Al$_3$In$_4$Sb$_7$ (R3m, rhombohedral) by HSE06 -> theoretical energy gap 0.92 eV
gamma-O$_3$W by PBEsol (remark: doubtful: two programs disagree under PBEsol) -> theoretical energy gap 1.45 eV; vs expt.: band gap 2.7 eV (n-type)
TiZn2 (P-3m1) by LDA (VWN) -> theoretical energy gap 0.00 eV
primitive mixed CuAu Cu$_2$Se$_4$SnZn by LAK -> theoretical energy gap 0.00 eV; vs expt.: Cu2Se4SnZn (I-4): band gap 1.05 eV (single crystal, electrolyte electroreflectance)
MnCo2CuN (P4/mmm) by HSE06 -> theoretical energy gap 0.00 eV
LaScO3 (P63/mmc) by LDA -> theoretical energy gap 3.19 eV; vs expt.: LaScO3 (Pnma): band gap 6.0 eV (onset of optical conductivity)
Ge$_3$S$_2$SeTe$_3$ (R3, rhombohedral) by mBEEF -> theoretical energy gap 0.00 eV
CaO$_4$W (P2/c, monoclinic) by HSE06 -> theoretical energy gap 5.07 eV
Hf$_2$NiW (P4/mmm, tetragonal) by HSE06 -> theoretical energy gap 0.00 eV
AlGa$_2$InO$_6$ (R$\bar{3}$, rhombohedral) by HSE06 -> theoretical energy gap 4.41 eV
AlAs, biaxial ε$_∥$ = -0.75%, (110) plane by TM -> theoretical energy gap 1.35 eV; vs expt.: unstrained AlAs (F-43m): band gap 2.16 eV (approximate)
GePt (Imm2, orthorhombic), at the lattice parameters of SnGe by HSE06 -> theoretical energy gap 0.00 eV; vs expt.: unstrained GePt (phase not stated): band gap 0 eV (a metal, no gap)